| formula | symmetry | system | functional | remark | result | lab value |
|---|---|---|---|---|---|---|
| matlockite-type SrClF | P4/nmm | - | RPBE | - | atomic volume 21.7 Å^3/atom | volume = 19.74 Å³/atom (diffraction) |
| diantimony pentoxide | C2/c | - | GGA-PBEsol | - | atomic volume 11.7 Å^3/atom | volume = 11.37 Å³/atom (diffraction) |
| Tl2Hg3S4 (thallium mercury sulfide) | C2/c | cell and ions relaxed in r2SCAN+rVV10 | CAM-B3LYP | - | calculated energy band gap 4.93 eV | optical gap = 2.05 eV (at an unstated temperature) |
| KBiSe2 | R-3m | - | HSE06, corrected for spin-orbit coupling | - | calculated energy band gap 1.16 eV | optical gap = 1.09 eV (at room temperature, by diffuse reflectance, on a powder) |
| CeRhAs | Pnma | - | optB86b-vdW, Reuss's bound, as under hydrostatic pressure | - | K0 88 GPa | bulk modulus = 70 GPa (250 K, synchrotron powder XRD in a diamond anvil cell to 2.5 GPa) |
| C15 LaRu2 | Fd-3m | - | revPBE+D3 | - | total magnetic moment per atom 0.00 μB per atom | - |
| antifluorite magnesium germanide | Fm-3m | - | GGA-PBEsol | - | vL 5.99 km/s; transverse acoustic velocity 3.78 km/s; Debye temperature θD 446 K | Debye temperature = 492 K (from elastic constants measured by sound velocities at 80-300 K) |
| calcium zinc oxysulfide | P63mc | - | r2SCANh | - | calculated lowest direct bandgap 4.07 eV | band gap = 3.7 eV (hexagonal) |
| hcp Re | P63/mmc | - | rVV10 | - | vL 5.36 km/s; transverse acoustic velocity 2.91 km/s; Debye temperature θD 388 K | longitudinal speed of sound = 5.36 km/s (298 K), transverse speed of sound = 2.89 km/s (ultrasonic), Debye temperature = 416 K (low-temperature value) |
| Re2P (rhenium phosphide) | Pnma | - | vdW-DF3-opt2 | - | isotropic shear modulus 189 GPa; Young's modulus (isotropic average) 470 GPa; Poisson's ratio (polycrystalline average) 0.245; elastic tensor component C11 644 GPa; elastic tensor component C12 208 GPa; elastic tensor component C13 195 GPa | - |
| K2EuSiSe5 | P21/c | - | GGA-PBE | in its own antiferromagnetic order | total magnetic moment per atom 0.00 μB per atom | - |
| NaBa2Cu3S5 (sodium barium copper sulfide) | C2/m | - | HSE06+D3 | - | a-axis lattice constant 16.245 Å; b-axis length 5.415 Å; c 10.205 Å; lattice angle β 98.48 deg | - |
| rock-salt PbSe | Fm-3m | - | PET-MAD (a learned potential that was trained on r2SCAN), at its own relaxed structure and not DFT's | - | heat of formation -0.69 eV per atom | formation enthalpy = -23.9 kcal/mol (298 K) |
| Li2PbGeS4 | I-42m | at the r2SCAN geometry | LC-ωPBE | - | calculated energy band gap 7.59 eV | band gap = 2.41 eV |
| B2 TiCo | - | - | r2SCAN, Reuss's bound at 300 K | - | K0 156 GPa | bulk modulus = 154 GPa |
| LaAu | Pnma | - | BLYP | - | a-axis lattice constant 7.806 Å; b-axis length 4.980 Å; c 6.119 Å | a = 7.605 Å (single crystal, 295 K, single-crystal X-ray diffraction, on the paper's own axes) |